Calculated properties

BEEF-vdW predicts that Ni2Te (P-3m1) (compare: mixture) has an energy of formation ΔE<sub>f</sub> at the BEEF-vdW level of -0.128 eV/atom, a BEEF-vdW ensemble standard deviation of the formation energy of 0.073 eV/atom, a spread in the energy relative to the mixture of competing phases of 33 meV/atom and a fraction of the ensemble in which it is lower in energy than the mixture of competing phases of 59 %.
BEEF-vdW predicts that CsPbI3 (Cmcm) (compare: structure) (remark: relaxed again to a b axis 6% longer than its try's) has an energy of formation ΔE<sub>f</sub> at the BEEF-vdW level of -1.088 eV/atom, a BEEF-vdW ensemble standard deviation of the formation energy of 0.074 eV/atom, an uncertainty in the energy above the trial's reported lower-energy polymorph of 2 meV/atom and an ensemble fraction with E < E(lower structure reported in the trial) of 0.0 %. As measured, CsPbI3 (Pnma) has a formation enthalpy of -538.9 kJ/mol (solution calorimetry in DMSO).
BEEF-vdW gives KCu<sub>4</sub>S<sub>3</sub> (P4/mmm, No. 123) (compare: mixture) an energy of formation ΔE<sub>f</sub> at the BEEF-vdW level of -0.411 eV/atom, a BEEF-vdW ensemble standard deviation of the formation energy of 0.096 eV/atom, a spread in the energy relative to the mixture of competing phases of 26 meV/atom and a fraction of the ensemble in which it is lower in energy than the mixture of competing phases of 9 %.
BEEF-vdW gives NaLiBa<sub>2</sub>F<sub>6</sub> (P2<sub>1</sub>/c, No. 14) (compare: mixture) (remark: relaxed again to a b axis 9% longer than its try's) an energy of formation ΔE<sub>f</sub> at the BEEF-vdW level of -3.582 eV/atom, a BEEF-vdW ensemble standard deviation of the formation energy of 0.251 eV/atom, a spread in the energy relative to the mixture of competing phases of 18 meV/atom and a fraction of the ensemble in which it is lower in energy than the mixture of competing phases of 3 %.
BEEF-vdW predicts that NaScTi<sub>2</sub>O<sub>6</sub> (Pmc2<sub>1</sub>, No. 26) (compare: mixture) has an energy of formation ΔE<sub>f</sub> at the BEEF-vdW level of -3.012 eV/atom, a BEEF-vdW ensemble standard deviation of the formation energy of 0.288 eV/atom, a spread in the energy relative to the mixture of competing phases of 22 meV/atom and a fraction of the ensemble in which it is lower in energy than the mixture of competing phases of 18 %.
BEEF-vdW gives ZrZnAl<sub>2</sub> (P4/mmm, No. 123) (compare: mixture) an energy of formation ΔE<sub>f</sub> at the BEEF-vdW level of -0.473 eV/atom, a BEEF-vdW ensemble standard deviation of the formation energy of 0.022 eV/atom, a spread in the energy relative to the mixture of competing phases of 3 meV/atom and a fraction of the ensemble in which it is lower in energy than the mixture of competing phases of 100 %.
BEEF-vdW predicts that α-MoO<sub>3</sub> (Pnma, No. 62) (compare: structure) (remark: relaxed again to a b axis 13% longer than its try's) has an energy of formation ΔE<sub>f</sub> at the BEEF-vdW level of -1.913 eV/atom, a BEEF-vdW ensemble standard deviation of the formation energy of 0.222 eV/atom, an uncertainty in the energy above the trial's reported lower-energy polymorph of 6 meV/atom and an ensemble fraction with E < E(lower structure reported in the trial) of 2 %. Measurements on MoO3 (Pnma) find a formation enthalpy of -180 kcal/mol.
BEEF-vdW predicts that SrThO3 (R3c) (compare: mixture) has an energy of formation ΔE<sub>f</sub> at the BEEF-vdW level of -3.434 eV/atom, a BEEF-vdW ensemble standard deviation of the formation energy of 0.335 eV/atom, a spread in the energy relative to the mixture of competing phases of 43 meV/atom and a fraction of the ensemble in which it is lower in energy than the mixture of competing phases of 14 %.
BEEF-vdW gives KNa5Bi2 (P4/mmm) (compare: mixture) (remark: relaxed again to a volume 8% larger than its try's) an energy of formation ΔE<sub>f</sub> at the BEEF-vdW level of -0.374 eV/atom, a BEEF-vdW ensemble standard deviation of the formation energy of 0.120 eV/atom, a spread in the energy relative to the mixture of competing phases of 9 meV/atom and a fraction of the ensemble in which it is lower in energy than the mixture of competing phases of 15 %.
BEEF-vdW gives BaPa2O6 (P4/mmm) (compare: mixture) an energy of formation ΔE<sub>f</sub> at the BEEF-vdW level of -3.536 eV/atom, a BEEF-vdW ensemble standard deviation of the formation energy of 0.308 eV/atom, a spread in the energy relative to the mixture of competing phases of 9 meV/atom and a fraction of the ensemble in which it is lower in energy than the mixture of competing phases of 54 %.
BEEF-vdW gives YNiSb (F-43m) (compare: mixture) an energy of formation ΔE<sub>f</sub> at the BEEF-vdW level of -0.879 eV/atom, a BEEF-vdW ensemble standard deviation of the formation energy of 0.135 eV/atom, a spread in the energy relative to the mixture of competing phases of 72 meV/atom and a fraction of the ensemble in which it is lower in energy than the mixture of competing phases of 96 %.
BEEF-vdW predicts that Li2Ca5B2N6 (P2/m) (compare: mixture) has an energy of formation ΔE<sub>f</sub> at the BEEF-vdW level of -0.973 eV/atom, a BEEF-vdW ensemble standard deviation of the formation energy of 0.260 eV/atom, a spread in the energy relative to the mixture of competing phases of 5 meV/atom and a fraction of the ensemble in which it is lower in energy than the mixture of competing phases of 0.0 %.
BEEF-vdW predicts that MgBe2O3 (Cmc21) (compare: mixture) has an energy of formation ΔE<sub>f</sub> at the BEEF-vdW level of -2.704 eV/atom, a BEEF-vdW ensemble standard deviation of the formation energy of 0.348 eV/atom, a spread in the energy relative to the mixture of competing phases of 9 meV/atom and a fraction of the ensemble in which it is lower in energy than the mixture of competing phases of 0.0 %.
BEEF-vdW gives LiMgBeH<sub>5</sub> (P-1, No. 2) (compare: mixture) an energy of formation ΔE<sub>f</sub> at the BEEF-vdW level of -0.218 eV/atom, a BEEF-vdW ensemble standard deviation of the formation energy of 0.160 eV/atom, a spread in the energy relative to the mixture of competing phases of 4 meV/atom and a fraction of the ensemble in which it is lower in energy than the mixture of competing phases of 16 %.
BEEF-vdW predicts that TiWC<sub>2</sub> (P6<sub>3</sub>/mmc, No. 194) (compare: mixture) has an energy of formation ΔE<sub>f</sub> at the BEEF-vdW level of -0.489 eV/atom, a BEEF-vdW ensemble standard deviation of the formation energy of 0.176 eV/atom, a spread in the energy relative to the mixture of competing phases of 16 meV/atom and a fraction of the ensemble in which it is lower in energy than the mixture of competing phases of 66 %.
BEEF-vdW predicts that PdTiF<sub>8</sub> (C2, No. 5) (compare: elements) has an energy of formation ΔE<sub>f</sub> at the BEEF-vdW level of -2.339 eV/atom and a BEEF-vdW ensemble standard deviation of the formation energy of 0.200 eV/atom.
BEEF-vdW gives KTcO(PO<sub>4</sub>) (C2/c, No. 15) (compare: mixture) an energy of formation ΔE<sub>f</sub> at the BEEF-vdW level of -1.884 eV/atom, a BEEF-vdW ensemble standard deviation of the formation energy of 0.225 eV/atom, a spread in the energy relative to the mixture of competing phases of 48 meV/atom and a fraction of the ensemble in which it is lower in energy than the mixture of competing phases of 6 %.
BEEF-vdW predicts that rock-salt ZrS (Fm-3m) (compare: structure) has an energy of formation ΔE<sub>f</sub> at the BEEF-vdW level of -1.337 eV/atom, a BEEF-vdW ensemble standard deviation of the formation energy of 0.184 eV/atom, an uncertainty in the energy above the trial's reported lower-energy polymorph of 32 meV/atom and an ensemble fraction with E < E(lower structure reported in the trial) of 0.0 %.
BEEF-vdW gives Sc<sub>2</sub>Pt<sub>2</sub>In (P4/mbm, No. 127) (compare: elements) an energy of formation ΔE<sub>f</sub> at the BEEF-vdW level of -1.019 eV/atom and a BEEF-vdW ensemble standard deviation of the formation energy of 0.126 eV/atom.
BEEF-vdW predicts that KLiBe<sub>2</sub>H<sub>6</sub> (C2, No. 5) (compare: mixture) has an energy of formation ΔE<sub>f</sub> at the BEEF-vdW level of -0.248 eV/atom, a BEEF-vdW ensemble standard deviation of the formation energy of 0.149 eV/atom, a spread in the energy relative to the mixture of competing phases of 5 meV/atom and a fraction of the ensemble in which it is lower in energy than the mixture of competing phases of 100 %.